compound; symmetry; case; theory; remark; result; measured
B2 AuZn; Pm-3m; -; PBEsol; -; atomic volume 15.2 A^3/atom; volume = 15.58 Å³/atom (diffraction)
C₂Ti; P6/mmm; -; PBEsol; without LO-TO splitting; highest Γ-point phonon frequency 1136 1/cm; -
PTa; I4₁md; at 4 GPa; PET-OMAD-S (machine-learned potential); -; "single-crystal elastic constant C44 110.5 GPa; Poisson's ratio from the Hill-averaged bulk and shear moduli 0.279; isotropic aggregate VP 5.648 km/s; transverse sound velocity vt of the polycrystalline aggregate 3.126 km/s; elastic Debye temperature θD 419.0 K"; -
Pt₃Rh; Pm3̄m; -; PBEsol; -; B0 291 GPa; -
γ-AlTi; P4/mmm; -; PET-OMat-S (machine-learned potential); -; atomic volume 16.2 A^3/atom; -
TaWGe4; P4/mmm; -; PET-MAD-S 1.6 (machine-learned potential); -; atomic volume 15.5 A^3/atom; -
rock-salt MgSe; Fm3̄m; -; r2SCAN; -; atomic volume 20.4 A^3/atom; -
BGaP₃Sb; P3m1; -; PBE+D3; -; theoretical VBM–CBM gap 0.00 eV; -